- NV⁻ center in 3C-SiC with three side C atoms under (−2, −2, +1)% strain: ΔSCF r2SCAN ZPL 1.034 eV
- silver deposited at 0.1 monolayers per second on the (100) face of silver at 285 K: PBE hop and exchange barriers with kinetic Monte Carlo proportion of atoms substituted into the seed layer by exchange 0.0 %
- BaSnF6 in R-3m: DFT (r2SCAN) theoretical density 5.08 g/cm^3, cohesive energy (E_coh) 4.69 eV atom⁻¹
- HgPd₃Te₂ in P3̄m1: r2SCAN+rVV10 ΔEf -0.19 eV atom⁻¹
- Na2TiTeO6 in P-31c: hybrid DFT (HSE06) theoretical band gap Eg 4.05 eV
- BaAg2Al2 in I4/mmm: DFT-PBE electronic density of states at the Fermi level N(EF) 0.55 per eV per atom
- Co₄Zn₅Ge₃ in P4mm: DFT (r2SCAN) (remark: the magnetic order is undecided) total magnetic moment per atom 0.00 μB per atom
- Cu₃MgScSe₄ in P4̄3m: DFT (r2SCAN) ΔEf -0.86 eV atom⁻¹
- NaScMo₂O₈ in C2/c: DFT (r2SCAN) volume 15.7 A^3/atom
- rhombohedral GdOF: DFT (r2SCAN) largest atomic magnetic moment 6.87 μB, magnetic polarization J 0.00 T, lowest energy among non-FM spin configurations, referenced to FM -3 meV per magnetic atom
- LaLuSe3 in Cmcm, (001) surface: r2SCAN+rVV10 E_surf 0.86 J/m2
- Si: silicon with 1 P added and 3 Si removed, in charge state −1, structure 12a79b: PBEsol relative energy (starting structure = 0) 0.15 eV
- ZnSc2Al2O7 in R3m: DFT (r2SCAN) ΔEf -3.24 eV atom⁻¹
- Th₃Ga₂ in P4/mbm: DFT-PBE ΔEf -0.41 eV atom⁻¹
- SnIF in Pnma: hybrid DFT (HSE06) theoretical band gap Eg 3.36 eV
- NbSiSb in I4/mmm: DFT (r2SCAN) volume 18.4 A^3/atom
- Li₂PdO₃ in C2/m: G0W0@r2SCAN G0W0-corrected r2SCAN minimum direct band gap 3.25 eV, energy difference between the lowest direct and fundamental quasiparticle gaps (G₀W₀, r²SCAN starting point) 0.11 eV; vs measured: band gap = 2.29 eV (UV-vis diffuse reflectance)
- Pd4P in Cmmm: DFT (r2SCAN) theoretical density 10.09 g/cm^3, ΔE vs. competing phases -1 meV/atom, cohesive energy (E_coh) 4.38 eV atom⁻¹, electronic density of states at the Fermi level N(EF) 0.39 per eV per atom; vs measured: Pd4P (amorphous): density = 10.22 g/cm³
- BiCdSe₂Br in Pnma: HSE06+D3 ΔEf -0.66 eV atom⁻¹
- SrSc₄Si₄ in Pmmn: DFT (r2SCAN) largest atomic magnetic moment 0.07 μB, magnetic polarization J 0.01 T, modulus of the electron spin polarization P(EF) 16 %, lowest energy among non-FM spin configurations, referenced to FM 8.8 meV per magnetic atom
- Ag5Ga5Te6S4 in C222: hybrid DFT (HSE06) theoretical minimum direct band gap 1.29 eV
- CuZnS2 in P-4m2, compare: mixture: BEEF-vdW against the same mixture BEEF-vdW energy relative to the mixture of competing phases 25 meV/atom
- PtAu in R3̄m: r2SCAN+rVV10 total magnetic moment per atom 0.00 μB per atom
- Rh in Fm-3m, (100) surface: DFT-PBE work function φ 5.08 eV; vs measured: work function = 5.3 eV (single crystal, (100) face, recommended value from a review of measurements)
- LiGaGeO₄ in P4₁22: G0W0@r2SCAN theoretical QP gap at the G0W0 level 5.75 eV
- Y₂MgTe₄ in R3̄m: r2SCAN+rVV10 theoretical minimum direct band gap 2.24 eV
- KSrRu₄P₄ in Cmmm, (0 0 1) surface: RPBE dissociative adsorption barrier of gas-phase N₂ (RPBE) 2.31 eV, activation barrier Ea for N₂(ads) dissociation calculated with the RPBE functional 2.65 eV, ETS for N₂ dissociation in RPBE 2.31 eV, adsorption energy of intact N₂ (RPBE) -0.35 eV
- AcPaO₄ in R3̄m: r2SCAN+rVV10 volume 14.8 A^3/atom
- PbTi3O8 in P-421m: r2SCAN+rVV10 volume 11.2 A^3/atom
- CeNi3 in R-3m: DFT (r2SCAN) (remark: the magnetic order is undecided) total magnetic moment per atom 0.04 μB per atom
- 4H polytype of SiC containing 10^18.9 Al dopant atoms/cm³ after growth at 1350 °C in a 10^−1 bar hydrogen ambient with anion share 1: HSE06 defect energies with charge correction (remark: hydrogen from H2 or its compound with the anion, whichever gives it the lower chemical potential) acceptor energy level 0.213 eV
- K2Au2ZrTe4 in C2: hybrid DFT (HSE06) theoretical minimum direct band gap 1.78 eV